Compound  Space group  expt.  Method  Remark  E_f [eV/atom]
In4GaAl3P8  P-4m2  -  BLYP  -  -0.51
ZrNiCu4  F-43m  -  GGA-PBEsol  -  -0.18
AgPt2Zn  I-4m2  -  TM  -  -0.16
SrAg2GaGe  I4mm  -  SevenNet-0 (machine-learned potential)  -  -0.36
B7N6Sb  R3m  -  GGA-PBEsol  -  -0.73
Li2PbGeTe3Se  Cm  -  HSE  -  -0.62
In6N5As  P31m  -  GGA-PBEsol  -  0.04
Mg4Bi2O  I4/mmm  -  r²SCAN  -  -0.97
TaNbMo4  P-3m1  -  r²SCAN  -  -0.10
In4SSeTe4  Pm  -  BEEF-vdW  -  -0.31
L12 Pt3Sn  Pm-3m  formation enthalpy = -200.8 kJ/mol (298 K, direct calorimetry)  RPA@r2SCAN  -  -0.45
LiH2N  P-42_1m  LiH2N (I-4): formation enthalpy = -179.6 kJ/mol  HSE06+D3(BJ)  doubtful: it includes the strain energy of another functional's geometry  -0.59